DFT results

At the DFT-PBE level, NbTa5N6 [R3] (at 6 GPa) shows a theoretical Eg of 0.00 eV.

At the DFT-PBE level, ordered Ta0.5Nb0.5C [R-3m] (-1.5% (0001) biaxial strain) shows an average DOS within approximately ±0.2 eV of the Fermi level of 0.325 states/eV per atom and a Fermi velocity averaged over the Fermi surface of 7.804 10⁵ m/s.

According to DFT-r2SCAN, Co6TaW [P-6m2] has an average DOS within approximately ±0.2 eV of the Fermi level of 0.394 states/eV per atom, a spin polarization near the Fermi level of -36.50 % and a largest local spin magnetic moment μ_spin of 0.762 μB.

At the DFT-PBE level, a 2D sheet of ordered Sn0.5Ge0.5O (remark: doubtful) shows an E_vac − E_VBM of 5.62 eV.

At the DFT (LDA) level, LaLuAl2O6 [R32] shows a theoretical direct gap Eg,dir of 4.896 eV.

According to DFT-PBE, a 2D sheet of GaBiSe2Te (lattice fixed to that of BiSbSe2Te) has a work function of 5.76 eV.

According to DFT-PBEsol, ordered AlP0.5As0.5 [P3m1] (+1.5% biaxial (0001) strain at constant perpendicular cell length) has a lowest zone-center optical phonon frequency (negative if imaginary) of 49.49 1/cm, an average high-frequency dielectric constant of 9.019, a polarization-averaged long-wavelength refractive index of 3.003 and a birefringence (ne − no) of -0.023.

At the DFT-PBE level, Pd2CoTi3Ge3 [Amm2] (-1% strain applied along the [001] axis) shows an average DOS within approximately ±0.2 eV of the Fermi level of 0.781 states/eV per atom, an E_strain of 0.735 meV/atom and a uniaxial stress σ (positive in tension) of -1.452 GPa.

According to rev-vdW-DF2, ordered GeS0.25Te0.75 [Pm] (+1% strain applied along the [001] axis) has an a-axis length of 4.308 Å, a unit cell dimension b of 4.117 Å, a unit-cell parameter c of 12.03 Å, a density of 5.506 g/cm³, a mean nearest-neighbour distance of 2.714 Å and a shortest S nearest-neighbour distance of 2.489 Å.

At the WC level, Ni2AsBr [P-6m2] (at 15 GPa) shows a theoretical Eg of 0.00 eV.

According to PBE+D3(BJ), a 2D sheet of cadmium(II) bromide has a conduction band minimum below the vacuum level of 3.94 eV.

According to DFT (LDA), a 2D sheet of calcium chloride (uniaxial strain of +1.5% in the sheet plane, transverse to the shortest primitive vector) (remark: doubtful) has a hole conductivity effective mass (directional harmonic mean) of 3.016 m₀.

According to DFT-r2SCAN, Au3KS2 [C2/m] (+0.75% strain applied along the [001] axis) has a maximum first-shell bond length around sulfur of 2.340 Å.

According to rSCAN, GaYN2 [P4/mmm] has a theoretical Eg of 0.00 eV.

At the DFT-PBE level, Pd2PtTiSi4 [Pm] shows an a-axis length of 5.850 Å, a unit cell dimension b of 3.201 Å, a unit-cell parameter c of 6.532 Å, a density of 7.713 g/cm³, a mean nearest-neighbour distance of 2.493 Å and a conventional unit cell angle β of 90.44 deg.

At the DFT-PBE level, Al3ScO6 [R3] (lattice fixed to that of ScGa3O6) (remark: doubtful) shows a hole conductivity effective mass (directional harmonic mean) of 1.858 m₀.

According to DFT-PBE, LuAP [R-3c] has an a-axis length of 5.254 Å, a unit-cell parameter c of 12.61 Å, a density of 8.264 g/cm³, a mean nearest-neighbour distance of 1.955 Å and a minimum nearest-neighbour distance for Al of 1.901 Å. In the lab, LuAlO3 (perovskite, Pnma) shows a density of 8.34 g/cm³ (single crystal).

At the DFT-r2SCAN level, GePbCSn [R3m] shows an average DOS within approximately ±0.2 eV of the Fermi level of 0.194 states/eV per atom and a Fermi velocity averaged over the Fermi surface of 4.831 10⁵ m/s.

According to DFT-PBE, B1 lutetium monosulfide has an average DOS within approximately ±0.2 eV of the Fermi level of 0.410 states/eV per atom and a Fermi velocity averaged over the Fermi surface of 9.538 10⁵ m/s.

At the DFT-r2SCAN level, NaBiO3 [C2/m] shows a density of 6.193 g/cm³, a mean nearest-neighbour distance of 2.162 Å, an a-axis length of 5.442 Å, a unit cell dimension b of 10.05 Å, a unit-cell parameter c of 5.640 Å and a conventional unit cell angle β of 103.4 deg. When NaBiO3 (R-3) is measured, the density is 6.5 g/cm³ (given as relative density).

At the vdW-DF-C09 level, Ag4PdCuSn2 [Pm] (remark: doubtful: it includes the strain energy of another functional's geometry) shows an enthalpy of formation of -0.08 eV/atom.

At the HSE06@PBE level, Al2Ga2SbAs3 [R3m] (+1.5% (11-20) biaxial strain) shows a theoretical Eg of 0.83 eV.

At the DFT-r2SCAN level, ZrO2 [P42/nmc] (at 3 GPa) shows a static dielectric constant ε0 of 45.6. Experiment gives ZrO2 (tetragonal, P42/nmc) at ambient pressure a static permittivity of 26 (ceramic, 298 K, at 100 kHz).

At the SevenNet-0 (machine-learned potential) level, α-quartz germanium oxide (+1% (0001) biaxial strain) shows a V/N of 14.5 Å³ per atom. Experimentally, unstrained GeO2 (P3121) has a volume of 13.54 Å³/atom (298 K, diffraction).